{"compound": "BiGaSe2Te", "space_group": "Cm", "method": "optB88-vdW", "volume [Å3/atom]": 31.3}
{"compound": "AuSbH4", "space_group": "Cmmm", "system": "at 4.5 GPa", "method": "PBE+D3(BJ)", "remark": "doubtful: the k-mesh, or the interpolation on it, may be too coarse", "DOS within ~0.2 eV of EF [states/eV per atom]": 0.187}
{"compound": "Ba2TiSnO6", "space_group": "P4/mmm", "system": "biaxially strained by -1.5% in the (001) plane", "method": "CHGNet 0.3.0 (machine-learned potential)", "E_strain [meV atom⁻¹]": 5.440, "direction-averaged in-plane stress σip (positive for tension) [GPa]": -4.250}
{"compound": "VNbO4", "space_group": "Cmmm", "system": "spin-restricted", "method": "PBE+U", "DOS within ~0.4 eV of EF [states/eV per atom]": 0.669}
{"compound": "Ca2TiRuO6", "space_group": "I4/m", "method": "SevenNet-l3i5 (machine-learned potential)", "frequency of the lowest Γ-point optical mode (negative values denote imaginary frequencies) [1/cm]": -117.7}
{"compound": "CsCl-type TiCu", "system": "CsCl-type before relaxation", "method": "MACE-MPA-0 (machine-learned potential)", "E_f [eV atom⁻¹]": -0.05, "experiment": "TiCu (P4/nmm): formation enthalpy = -19.2 kJ/mol (powder, high-temperature calorimetry)"}
{"compound": "ordered Mg0.5Zn0.5O", "space_group": "R3m", "method": "HSE06@PBE", "calculated bandgap energy [eV]": 3.46, "experiment": "Mg0.5Zn0.5O (alloy): band gap = 4.5 eV (film)"}
{"compound": "Tl2Te5", "space_group": "I4/m", "method": "PET-MAD-S 1.6 (machine-learned potential)", "volume [Å3/atom]": 36.7}
{"compound": "ZrAl", "space_group": "P4/mmm", "method": "PBEsol", "frequency of the lowest Γ-point optical mode (negative values denote imaginary frequencies) [1/cm]": 239.0}
{"compound": "ordered Ga0.5In0.5N", "space_group": "P3m1", "system": "P = 0.5 GPa", "method": "vdW-DF2", "remark": "without LO-TO splitting", "ω_max(Γ) [1/cm]": 565}
{"compound": "MgCdSn2O6", "space_group": "R3", "system": "+0.5% biaxial strain in the (0001) plane", "method": "SevenNet-0+D3(BJ) (machine-learned potential)", "volume [Å3/atom]": 12.4}
{"compound": "SnO2", "space_group": "C2", "system": "biaxially strained by -2% in the (001) plane", "method": "PBEsol", "longest center-to-vertex distance in the O coordination polyhedron [Å]": 1.970, "perpendicular strain ε⊥ along the (001) normal [%]": 2.122}
{"compound": "ordered ZnSn0.5Ge0.5O3", "space_group": "R3", "system": "under biaxial strain of +1.6% in the (10-10) plane, other dimensions fixed", "method": "PBEsol", "average distance from each atom to its closest neighbor [Å]": 1.961, "shortest Sn–neighbor distance in the first coordination shell [Å]": 2.055, "longest center-to-vertex distance in the Sn coordination polyhedron [Å]": 2.156}
{"compound": "hcp Rh", "space_group": "P6_3/mmc", "method": "PBE", "remark": "without LO-TO splitting", "ω_max(Γ) [1/cm]": 239}
{"compound": "Hf4Ti2C3N3", "space_group": "Pm", "method": "PET-OMAD-S (machine-learned potential)", "E_f [eV atom⁻¹]": -1.50}
{"compound": "ordered Sn0.5Si0.5As", "space_group": "P3m1", "method": "LAK", "volume [Å3/atom]": 27.5}